Simulation summary

rhombohedral ordered Mg$_{0.4}$Cd$_{0.6}$S [No. 160], at p = 1 GPa; PBEsol (remark: without LO-TO splitting); ω$_{max}$(Γ): 391 cm^-1
monoclinic Ta$_{2}$Nb$_{7}$ [No. 12], (100) biaxial strain, ε = -1%; PET-MAD-S 1.6 (machine-learned potential) (remark: without LO-TO splitting); ω$_{max}$(Γ): 175 cm^-1
Ti4NiPd [P4/mmm]; PBEsol (remark: without LO-TO splitting); ω$_{max}$(Γ): 321 cm^-1
PbGe2Te3 [Cm]; PET-OMat-S (machine-learned potential) (remark: without LO-TO splitting); ω$_{max}$(Γ): 150 cm^-1
Mg3TlN (magnesium thallium nitride) [Pm-3m, no. 221]; PET-OMAD-S (machine-learned potential) (remark: without LO-TO splitting); ω$_{max}$(Γ): 421 cm^-1
In2Al2P3As [R3m], +3% biaxial strain in the (0001) plane; PBEsol (remark: without LO-TO splitting); ω$_{max}$(Γ): 424 cm^-1
trigonal MgCd$_{2}$STe$_{2}$ [No. 156]; PBEsol (remark: without LO-TO splitting); ω$_{max}$(Γ): 266 cm^-1
tetragonal NbRh$_{2}$Zn [No. 123]; HSE06 (remark: without LO-TO splitting); ω$_{max}$(Γ): 221 cm^-1
tetragonal Mg$_{2}$PbGeP$_{4}$ [No. 82]; r2SCAN (remark: without LO-TO splitting); ω$_{max}$(Γ): 379 cm^-1
rock-salt PbSe [Fm-3m], -3.6% uniaxial strain along [111]; PBEsol (remark: without LO-TO splitting); ω$_{max}$(Γ): 66 cm^-1 [experiment: unstrained PbSe (NaCl type, Fm-3m): zone-centre TO phonon 44 cm⁻¹ (77 K)]
tetragonal Pd$_{3}$Zn [No. 139]; r2SCAN (remark: without LO-TO splitting); ω$_{max}$(Γ): 217 cm^-1
open-framework Si (Si24) [Cmcm], +0.5% biaxial strain in the (010) plane; PBEsol (remark: without LO-TO splitting); ω$_{max}$(Γ): 524 cm^-1 [experiment: unstrained Si (diamond cubic, Fd-3m): highest zone-centre phonon 520 cm⁻¹ (single crystal, micro-Raman)]
trigonal K$_{3}$ScNb$_{2}$O$_{8}$ [No. 164], in the unit cell of K$_{3}$LuNb$_{2}$O$_{8}$; r²SCAN+D3(BJ)-ATM (remark: without LO-TO splitting); ω$_{max}$(Γ): 892 cm^-1
orthorhombic ordered CsLi$_{2}$P$_{0.5}$Sb$_{0.5}$ [No. 25]; MACE-MPA-0 (machine-learned potential) (remark: without LO-TO splitting); ω$_{max}$(Γ): 415 cm^-1
monoclinic Cu$_{2}$GeO$_{2}$ [No. 15]; PET-MAD-S 1.6 (machine-learned potential) (remark: without LO-TO splitting); ω$_{max}$(Γ): 596 cm^-1
tetragonal SrGeP [No. 129]; r2SCAN (remark: without LO-TO splitting); ω$_{max}$(Γ): 412 cm^-1
tetragonal TiCuAl$_{2}$ [No. 123]; PET-OMat-S (machine-learned potential) (remark: without LO-TO splitting); ω$_{max}$(Γ): 365 cm^-1
triclinic Be$_{2}$ScWS$_{3}$O$_{3}$ [No. 1]; r2SCAN (remark: without LO-TO splitting); ω$_{max}$(Γ): 812 cm^-1
C49 zirconium disilicide; PET-OMat-S (machine-learned potential) (remark: without LO-TO splitting); ω$_{max}$(Γ): 422 cm^-1
orthorhombic ordered TaAs$_{0.5}$P$_{0.5}$ [No. 44]; PBEsol (remark: without LO-TO splitting); ω$_{max}$(Γ): 385 cm^-1
cubic PdNi [No. 221]; r2SCAN (remark: without LO-TO splitting); ω$_{max}$(Γ): 211 cm^-1
HfZrAu2 [Pmmm]; HSE06 (remark: without LO-TO splitting); ω$_{max}$(Γ): 168 cm^-1
rhombohedral CdHg$_{6}$Se$_{5}$Te$_{2}$ [No. 160], in the unit cell of MgHg$_{6}$Se$_{5}$Te$_{2}$; PBEsol (remark: without LO-TO splitting); ω$_{max}$(Γ): 188 cm^-1
tetragonal Pb$_{2}$GaNbO$_{6}$ [No. 123]; PBEsol (remark: without LO-TO splitting); ω$_{max}$(Γ): 715 cm^-1
tetragonal copper nitroprusside (FeCuC$_{5}$N$_{6}$O), (001) biaxial strain, ε = +1.2%; SevenNet-l3i5+D3(BJ) (machine-learned potential) (remark: doubtful: it relaxed to a cell whose proportions differ from the given one's by over 8%; without LO-TO splitting); ω$_{max}$(Γ): 2290 cm^-1
tetragonal yttrium dicarbide, (001) biaxial strain, ε = -1%; PET-OMat-S (machine-learned potential) (remark: without LO-TO splitting); ω$_{max}$(Γ): 1635 cm^-1
rhombohedral CaSc$_{2}$SnO$_{6}$ [No. 146]; MACE-MPA-0 (machine-learned potential) (remark: without LO-TO splitting); ω$_{max}$(Γ): 620 cm^-1
B19 TiPd, (100) biaxial strain, ε = -1.2%; BEEF-vdW (remark: without LO-TO splitting); ω$_{max}$(Γ): 234 cm^-1
tetragonal YHf$_{2}$Rh$_{3}$ [No. 123]; PBEsol (remark: without LO-TO splitting); ω$_{max}$(Γ): 171 cm^-1
tetragonal Pd$_{2}$PtAl [No. 123]; r2SCAN (remark: without LO-TO splitting); ω$_{max}$(Γ): 337 cm^-1
15R-zinc(II) sulfide, uniaxial strain ε = +1.2% along [11-20]; PBEsol (remark: without LO-TO splitting); ω$_{max}$(Γ): 336 cm^-1 [experiment: unstrained ZnS (F-43m): highest zone-centre phonon 278 cm⁻¹ (at 16 K, by Raman scattering)]
InAlN2 [R3m]; PET-MAD-S 1.6 (machine-learned potential) (remark: without LO-TO splitting); ω$_{max}$(Γ): 792 cm^-1